formula	symmetry	system	theory	heat of formation [eV/atom]	lab value
Ca3Cu2O4I2	I4/mmm	-	r2SCAN+rVV10	-2.01	-
Ag1−xAlx (x = 0.746)	Fm-3m	disordered solid solution	r2SCAN meta-GGA	0.02	-
(VxNb1−x)2O5 (x = 0.75)	C2/c	disordered solid solution	r2SCAN meta-GGA	-2.54	-
InI2Br	P1	-	r2SCAN+rVV10	-0.74	-
GdxY1−xAlO3 (x = 0.5)	Pnma	disordered solid solution	r2SCAN meta-GGA	-3.61	-
V3IBr7	Cm	-	r2SCAN+U+rVV10	-1.02	-
MgTe0.104Se0.896	P63mc	random alloy	r2SCAN+rVV10	-1.40	-
Ti2Ga0.75Sn0.25C	P63/mmc	disordered solid solution	r2SCAN meta-GGA	-0.86	-
Ga4SbAs3	P-43m	-	r2SCAN+rVV10	-0.35	-
Cu3As0.5Sb0.5Se4	I-42m	disordered solid solution	r2SCAN meta-GGA	-0.21	-
In2V0.625Ti0.375O5	Pna21	disordered solid solution	r2SCAN+U	-2.25	-
BiSnSr	Cmcm	-	r2SCAN+rVV10	-0.60	-
NixCo1−xSi2 (x = 0.238)	Fm-3m	disordered solid solution	r2SCAN meta-GGA	-0.42	-
Pb2FrF5	I4/mmm	-	r2SCAN+rVV10	-2.64	-
Hf3MgN4	Pm-3m	-	r2SCAN meta-GGA	-1.83	-
Sr2PtZn	R3m	-	r2SCAN+rVV10	-0.61	-
CrAuS2	R-3m	-	r2SCAN meta-GGA	-0.76	-
C2/c clinoferrosilite (FeSiO3)	-	-	r2SCAN+U	-2.48	FeSiO3 (Pbca): formation enthalpy = -1195 kJ/mol (298.15 K, critical evaluation of calorimetric and phase-equilibrium data)
Ti3C2O	C2/m	-	r2SCAN meta-GGA	-1.66	-
PbxGe1−xSe (x = 0.867)	Fm-3m	disordered solid solution	r2SCAN+rVV10	-0.59	-
In0.933Y0.067N	P63mc	random alloy	r2SCAN meta-GGA	-0.20	-
Co4Nd2Ba2O11	Pmmm	-	r2SCAN meta-GGA	-2.28	-
alpha-InCuSe2	-	-	r2SCAN meta-GGA	-0.56	formation enthalpy = -200 kJ/mol
Sn2P2S6	C2/m	-	r2SCAN+rVV10	-0.35	-